DFT results

We ran r²SCAN on Fe₂Sr₂OS₂Cl₂ in I4/mmm, no. 139 (-1% strain applied along the [001] axis) and found that its lattice constant a is 4.243 Å, its lattice constant c is 19.22 Å, its ρ_calc is 4.202 g/cc, its average nearest-neighbor distance is 2.567 Å, its smallest first-neighbour distance of sulfur is 2.663 Å and its first-shell S bond distance (max.) is 2.663 Å.

We ran PBEsol on AlNaS₂ in C2/c, no. 15 and found that its ε(0) is 8.3.

We ran G0W0+BSE on PtLaSbO₆ in P312, no. 149 (remark: doubtful) and found that its binding energy of the lowest Q = 0 exciton is 1.791 eV and its refractive index n at 589 nm with electron-hole interaction is 2.075.

We ran LDA on AlCuNi in Cmcm, no. 63 (remark: without LO-TO splitting) and found that its highest Γ-point phonon frequency is 364 cm⁻¹.

We ran EV93 on NbHf₂C₂N in I4mm, no. 107 and found that its c-axis resistivity–mean free path product is 18.74 10⁻¹⁶ Ω m².

When Al₃Rh in P4/nmm, no. 129 is calculated with WC, the density of states N(E) averaged over approximately E_F ± 0.2 eV is 0.426 states/eV per atom.

When SnGe5C2 in R3m (-1.5% biaxial strain in the (0001) plane) is calculated with r²SCAN (remark: without LO-TO splitting), the highest Γ-point phonon frequency is 864 cm⁻¹.

When In₄NP₃ in Pmm2, no. 25 is calculated with r²SCAN, the frequency of the lowest Γ-point optical mode (negative values denote imaginary frequencies) is 61.53 cm⁻¹.

We ran LDA on stannite HgCu₂GeS₄ (-2.25% strain applied along the [110] axis) and found that its frequency of the lowest Γ-point optical mode (negative values denote imaginary frequencies) is 45.60 cm⁻¹.

When RbLiCdO2 in C2/m (+1% biaxial strain in the (001) plane) is calculated with PBEsol (remark: without LO-TO splitting), the highest Γ-point phonon frequency is 489 cm⁻¹.

We ran mBEEF on AlGaNa₂O₄ in I4̄, no. 82 and found that its enthalpy of formation is -2.49 eV/atom.

We ran PBEsol on Ca2AgIn in Fm-3m and found that its stiffness matrix element C44 is 33.78 GPa, its intraband plasma frequency ω_p (isotropic average) is 5.485 eV, its direction-averaged resistivity scaling figure of merit (ρ_0λ) is 11.79 10⁻¹⁶ Ω m², its VRH Poisson's ratio is 0.298, its polycrystalline longitudinal sound velocity is 3.693 km s⁻¹ and its transverse elastic wave velocity in the polycrystal is 1.980 km s⁻¹.

When Hg₃TeS₂ in C2, no. 5 is calculated with HSE06, the volume is 30.9 Å³/atom.

When Mo₃Ta₂Ti in Cmm2, no. 35 is calculated with EAM (force field), the frequency of the lowest Γ-point optical mode (negative values denote imaginary frequencies) is 44.68 cm⁻¹.

When YBaF₅ in P4/mmm, no. 123 (biaxially strained by -0.75% in the (001) plane) is calculated with r²SCAN (remark: without LO-TO splitting), the highest Γ-point phonon frequency is 437 cm⁻¹.

We ran r²SCAN on VMoSi4C6 in P3m1 and found that its frequency of the lowest Γ-point optical mode (negative values denote imaginary frequencies) is 83.91 cm⁻¹.

In experiments on FeLaO3 (orthorhombic perovskite, Pnma), the ordered moment is 3.9 μB (for Fe). We ran WC on rhombohedral FeLaO₃ in R3̄c, no. 167 and found that its density of states N(E) averaged over approximately E_F ± 0.2 eV is 0.620 states/eV per atom, its spin polarization ratio near the Fermi energy is -48.32 % and its maximum atom-resolved spin moment is 3.078 μ_B.

We ran r2SCAN+rVV10 on SnGe₃O₄ in P1, no. 1 and found that its highest phonon frequency at q = 0 for the cell used in the calculation is 595.7 cm⁻¹ and its mixing energy relative to GeO and SnO in the Pca21 structure is -8.832 meV atom⁻¹.

We ran PBEsol on NbAuLi in Cmme (at 12 GPa) and found that its volume is 14.2 Å³/atom.

When Al₅Mo₃ in Cmmm, no. 65 is calculated with r²SCAN, the ρ_calc is 5.856 g/cc, the average nearest-neighbor distance is 2.637 Å, the lattice constant a is 8.089 Å, the unit-cell parameter b is 8.341 Å, the lattice constant c is 3.553 Å and the average distance from the Mo site to its 12 nearest neighbors is 2.790 Å.

When Al₂Co₂Si in P3̄m1, no. 164 is calculated with MS2, the enthalpy of formation is -0.46 eV/atom.

When Sc5Co4Ni in P4/mmm (+2.4% uniaxial strain along [100]) is calculated with LDA, the theoretical energy gap is 0.00 eV.

When CrW₂S₄Se₂ in P3m1, no. 156 is calculated with HSE06, the theoretical energy gap is 1.08 eV.

When MnSnBa₂O₆ in Fm3̄m, no. 225 is calculated with PBEsol (remark: not the ground state), the volume is 12.7 Å³/atom.

Experimentally, MoTe2 (P63/mmc) has a thermal conductivity of 2.5 W/(m K) (single crystal, along c, 300 K, TDTR). We ran r2SCAN+rVV10 on 2H-MoTe₂ (remark: doubtful: two programs disagree under rev-vdW-DF2) and found that its lattice thermal conductivity in the c direction at room temperature is 2.475 W/(m K).

When AlAs (F-43m) is measured, the volume is 22.67 Å³/atom (diffraction). We ran AFQMC on zinc-blende AlAs in F4̄3m, no. 216 and found that its volume is 22.9 Å³/atom.

When MoWGeSi₃ in Cm, no. 8 is calculated with PBEsol, the enthalpy of formation is -0.42 eV/atom.

When ZnAu₃ in P6̄m2, no. 187 is calculated with optB86b-vdW, the enthalpy of formation is -0.09 eV/atom.

We ran SCAN+rVV10 on ZnPt₂Sc in I4/mmm, no. 139 and found that its theoretical energy gap is 0.00 eV.

When Pd₅Hf in Cmmm, no. 65 is calculated with PBEsol, the volume is 15.2 Å³/atom.

We ran HSE06 on Cu₄Ca₂Se₃S in Cm, no. 8 and found that its ρ_calc is 5.187 g/cc, its average nearest-neighbor distance is 2.527 Å, its lattice constant a is 15.18 Å, its unit-cell parameter b is 4.069 Å, its lattice constant c is 7.053 Å and its lattice parameter β (conventional cell) is 117.5 °.

We ran optB88-vdW on SiCl₃ in R3̄, no. 148 and found that its enthalpy of formation is -1.32 eV/atom.